The (100) surface of Sc3PdGe3 in C2/m (9.5 Å film) was studied in hybrid DFT (HSE06), where its work function equals 3.75 eV. Within DFT (r2SCAN), the (100) facet of LuCo2Ge2 in I4/mmm, No. 139 (3.9 Å slab) is found to have a work function of 4.48 eV. Within DFT (r2SCAN), a film, in (001) orientation, of Pt5Ni4 (parent-cubic {210} orientation, with a thickness of about 8 Å) (remark: doubtful) is found to have a work function of 4.82 eV. The (100) facet of PdFeOTe in P4/nmm, No. 129 (7.7 Å slab) was studied in DFT (r2SCAN), where its work function equals 4.75 eV. The (10-11) facet of Y4Rh2Au in R-3m, No. 166 (12.4 Å slab) was studied in DFT-PBEsol, where its work function equals 3.00 eV. The (110) facet of TaPtAl in F-43m, No. 216 (14.9 Å slab) was studied in DFT-PBEsol, where its work function equals 4.38 eV. Within hybrid DFT (HSE06), the (100) surface of MoPt3 in I4/mmm (3.9 Å film) (remark: doubtful) is found to have a work function of 5.59 eV. A (11-20) film of Mg4PtPdGe2 (about 9 Å thick, with Hg for the outermost Mg) was studied in MGGAC, where its work function equals 4.51 eV. Within DFT (r2SCAN), a film, in (11-20) orientation, of PtPdNi2 (slab thickness of about 8 Å) is found to have a work function of 4.74 eV. Within MGGAC, the (10-10) facet of La2Ir in P-3m1, No. 164 (3.6 Å slab) is found to have a work function of 3.06 eV. The (010) facet of TiCoNi4Al4 in Cm, No. 8 (6.1 Å slab) was studied in r2SCAN+rVV10, where its work function equals 4.80 eV. The (100) facet of Co3Pt in I4/mmm, No. 139 (7.2 Å slab) was studied in DFT (r2SCAN), where its work function equals 4.62 eV. The (110) facet of PtAu3 in Pmmm, No. 47 (7.0 Å slab) was studied in DFT-PBEsol, where its work function equals 5.46 eV. A film, in (11-20) orientation, of CaLaPd4Ga2 (slab thickness of about 9 Å) was studied in v2-sregTM, where its work function equals 3.67 eV. The (101) surface of Ti2RuNi2Al5 in P4/mmm (8.6 Å film) was studied in HISS, where its work function equals 3.85 eV. The (100) facet of β-ZrSi (7.5 Å slab) was studied in DFT-PBEsol, where its work function equals 4.04 eV. Within HISS, a film, in (10-10) orientation, of PtAg5 (approximately 13 Å in thickness, {11-20}-oriented in the parent hexagonal frame, gold in place of the outermost silver) (remark: doubtful) is found to have a work function of 5.00 eV. Within DFT-PBEsol, the (100) surface of Hf4TiC5 in I4/m (14.4 Å film) is found to have a work function of 3.75 eV. The (10-10) facet of V2GaC in P63/mmc, No. 194 (10.0 Å slab) was studied in rev-vdW-DF2, where its work function equals 4.12 eV. Within DFT (r2SCAN), a film, in (100) orientation, of CdCoOS (around 11 Å in thickness, indices relative to the ordered structure's axes) is found to have a work function of 4.64 eV. Within DFT (r2SCAN), the (110) surface of Rh2ZnGe in Fm-3m (6.3 Å film) is found to have a work function of 4.76 eV. The (001) facet of ZrNi4P2 in P42/mnm, No. 136 (7.1 Å slab) was studied in DFT (r2SCAN), where its work function equals 4.52 eV. Within DFT-PBEsol, the (100) facet of PuOs2Si2 in I4/mmm, No. 139 (8.2 Å slab) is found to have a work function of 4.45 eV. A sheet of SiTe in P-3m1 (2 layers) was studied in DFT (LDA) (remark: doubtful), where its work function equals 3.82 eV. Within DFT (r2SCAN), the (010) surface of Hf2Nb2CN2 in Imm2 (11.1 Å film) is found to have a work function of 3.20 eV. The (100) facet of LaIr2GeSi in I4mm, No. 107 (12.4 Å slab) was studied in DFT-PBEsol, where its work function equals 4.22 eV. Within HSE06+D3(BJ), an isolated sheet of Ag2BrCl3 in Pm, No. 6 (2-layer) (remark: doubtful) is found to have a work function of 7.20 eV. The (100) surface of Bi2CuO4 in I4/mmm (7.8 Å film) was studied in DFT-PBEsol, where its work function equals 5.05 eV. Experiment gives Bi2CuO4 (P4/ncc) a work function of 5.79 eV (film, UPS secondary-electron cutoff). An isolated sheet of TiSe2 in P63/mmc, No. 194 (1 layer thick) was studied in r2SCAN+rVV10 (remark: doubtful), where its work function equals 5.42 eV. The (001) surface of LaScIn in P4/nmm (7.8 Å film) was studied in r2SCAN+SOC, where its work function equals 2.50 eV. The (100) facet of CaCoNiSi2 in I-4m2, No. 119 (5.8 Å slab) was studied in rMS-RPBEl, where its work function equals 3.79 eV. Within DFT-PBEsol, the (100) facet of ScFeCo2Sb2 in Pmn21, No. 31 (8.3 Å slab) is found to have a work function of 4.22 eV.